HSE06@PBE run on Zn6S5Se in P3m1 finished: theoretical band gap Eg = 2.95 eV
DFT-PBE run on KLiTe in #129, +2% biaxial strain in the (001) plane finished: theoretical band gap Eg = 2.41 eV
HSE06@PBE run on Pb3S2Se in #139, +1.5% uniaxial strain along [001], other dimensions held finished: theoretical band gap Eg = 0.77 eV
rSCAN run on Cs3ZnBr5 in I4/mcm, -4.5% biaxial strain in the (001) plane finished: theoretical band gap Eg = 4.26 eV
DFT-HSE06 run on TiSiO4 in #65, -0.8% biaxial strain in the (010) plane finished: theoretical band gap Eg = 2.59 eV
HSE06@PBE run on insoluble anhydrite (CaSO4), -4.5% biaxial strain in the (010) plane finished: theoretical band gap Eg = 8.45 eV
GW (G₀W₀@PBE) run on SnSiO4 in #65 finished: theoretical band gap Eg = 4.32 eV
DFT-PBE run on CaCu2O2 in #141, -2% biaxial strain in the (001) plane finished: theoretical band gap Eg = 1.40 eV
r²SCAN+D3(BJ) run on α-quartz SiO2 in #154, +2% biaxial strain in the (0001) plane finished: theoretical band gap Eg = 6.34 eV; vs observed: unstrained SiO2 (quartz, P3121): band gap 9.0 eV (approximate)
HSEsol run on WMo3S3Se5 in #156, -3.6% biaxial strain in the (0001) plane finished: theoretical band gap Eg = 0.81 eV
PBE0@PBE run on SnSi11 in #25 finished: theoretical band gap Eg = 1.38 eV
DFT-PBEsol run on Mn2FePd9 in #123, on the lattice of Mn2FeNi9 finished: theoretical band gap Eg = 0.00 eV
revPBE run on B19 TiPd in Pmma, +1.5% uniaxial strain along [010] finished: theoretical band gap Eg = 0.00 eV
RPBE run on tetrataenite (FeNi), -2% biaxial strain in the (001) plane finished: theoretical band gap Eg = 0.00 eV
DFT-PBEsol run on Pd2Pt2GeSi3 in #6, on the lattice of Ni2Pt2GeSi3 finished: theoretical band gap Eg = 0.00 eV
DFT-r2SCAN run on CoSe in #194, at 8 GPa finished: theoretical band gap Eg = 0.00 eV
GW (G₀W₀@PBEsol) run on Y2ScInN4 in P2/m, -1.5% biaxial strain in the (010) plane finished: theoretical band gap Eg = 1.46 eV
HSE06@PBE run on Ga5AlP6 in #6 finished: theoretical band gap Eg = 2.25 eV
DFT-r2SCAN run on ZrTa2C3 in #164, +2.4% uniaxial strain along [0001] finished: theoretical band gap Eg = 0.00 eV
GW (G₀W₀@PBE) run on SiSe2 in #152 finished: theoretical band gap Eg = 2.37 eV; vs observed: SiSe2 (phase not stated): band gap 2.4 eV
DFT (LDA) run on Hf3MoN4 in #31, +2.4% uniaxial strain along [001] finished: theoretical band gap Eg = 0.00 eV
HSE06@PBE run on Ga3AlP2As2 in Fmm2 finished: theoretical band gap Eg = 1.88 eV
HSE06@PBE run on CdZnW2O8 in #3, +3% shear strain between [001] and [010] finished: theoretical band gap Eg = 4.71 eV
GW (G₀W₀@PBE) run on half-Heusler LiZnP, on the lattice of LiZnAs finished: theoretical band gap Eg = 1.95 eV; vs observed: unstrained LiZnP (F-43m): band gap 2.12 eV (95 K)
GW (G₀W₀@PBE) run on BN in #187, -2.4% biaxial strain in the (0001) plane finished: theoretical band gap Eg = 6.14 eV; vs observed: unstrained BN (P-6m2): optical gap 6.04 eV (deep-UV cryogenic micro-photoluminescence of the exciton)
r²SCANh run on Li2TaNbO6 in R-3 finished: theoretical band gap Eg = 4.02 eV
DFT (LDA) run on LaScAl2O6 in #121 finished: theoretical band gap Eg = 3.00 eV
DFT-r2SCAN run on RuNiAl2 in Fm-3m finished: theoretical band gap Eg = 0.00 eV
DFT-r2SCAN run on VS2, atomically thin sheet (remark: doubtful: a missing or small moment may come from starting with too little spin, or none) finished: theoretical band gap Eg = 0.00 eV
B3LYP run on RbNbO3 in #99 finished: theoretical band gap Eg = 3.45 eV
GW (G₀W₀@PBE) run on Sc2Ge2Te5 in P-3m1 finished: theoretical band gap Eg = 1.03 eV
HSE06@PBE run on t-ZrO2, -1.2% uniaxial strain along [001] finished: theoretical band gap Eg = 5.97 eV; vs observed: unstrained ZrO2 (tetragonal, P42/nmc): band gap 5.8 eV